DFT results

PBEsol predicts that rhombohedral SrCdICl$_{3}$ in R3m, no. 160 (remark: without LO-TO splitting) has a highest optical phonon frequency at Γ of 218 cm^-1. PBEsol gives 2H-YCuO2 in P63/mmc (-1.6% biaxial strain in the (10-10) plane) (remark: without LO-TO splitting) a highest optical phonon frequency at Γ of 761 cm^-1. SevenNet-0 (machine-learned potential) predicts that Ca3LaFe4C4 in I4mm (-0.5% biaxial strain in the (100) plane) (remark: without LO-TO splitting) has a highest optical phonon frequency at Γ of 479 cm^-1. r2SCAN predicts that tetragonal VIr$_{2}$Zn intermetallic in P4/mmm, no. 123 (at a pressure of 2 GPa) (remark: without LO-TO splitting) has a highest optical phonon frequency at Γ of 303 cm^-1. r2SCAN gives tetragonal LaFeGe$_{3}$ (lanthanum iron germanide) in I4mm, no. 107 (-0.75% isotropic strain within the (001) plane) (remark: without LO-TO splitting) a highest optical phonon frequency at Γ of 307 cm^-1. rev-vdW-DF2 gives 3R-MoSe$_{2}$ (under uniaxial strain of +1.5% in the [11$\bar{2}$0] direction, other dimensions fixed) (remark: without LO-TO splitting) a highest optical phonon frequency at Γ of 339 cm^-1. As measured, MoSe2 (2H, P63/mmc) has a highest zone-centre phonon of 353 cm⁻¹ (few layers, film, 2 layers, 300 K, confocal Raman). PBEsol predicts that KN3 in R-3m (remark: without LO-TO splitting) has a highest optical phonon frequency at Γ of 2171 cm^-1. Measurements on KN3 (I4/mcm) find a highest zone-centre phonon of 2002 cm⁻¹ (infrared). PBEsol gives tetragonal W$_{4}$C$_{3}$ (tungsten carbide) in I4/mmm, no. 139 (remark: without LO-TO splitting) a highest optical phonon frequency at Γ of 728 cm^-1. PET-OMat-S (machine-learned potential) gives tetragonal AlInCu$_{2}$Ag$_{2}$Ti$_{2}$ in P$\bar{4}$m2, no. 115 (remark: without LO-TO splitting) a highest optical phonon frequency at Γ of 263 cm^-1. HSE06 predicts that tetragonal SrTiSb (strontium titanium antimonide) in I4/mmm, no. 139 (keeping the SrScSb lattice) (remark: without LO-TO splitting) has a highest optical phonon frequency at Γ of 180 cm^-1. HSE06 predicts that rhombohedral GaBAs$_{2}$ in R3m, no. 160 (at a pressure of 5 GPa) (remark: without LO-TO splitting) has a highest optical phonon frequency at Γ of 689 cm^-1. PET-OMat-S (machine-learned potential) predicts that cubic Co in Pm$\bar{3}$n, no. 223 (remark: without LO-TO splitting) has a highest optical phonon frequency at Γ of 366 cm^-1.